MnCo2Sn (Fm-3m)
functional: r2SCAN+rVV10
average volume per atom: 13.0 Å³ per atom
measured: volume 13.57 Å³/atom (diffraction)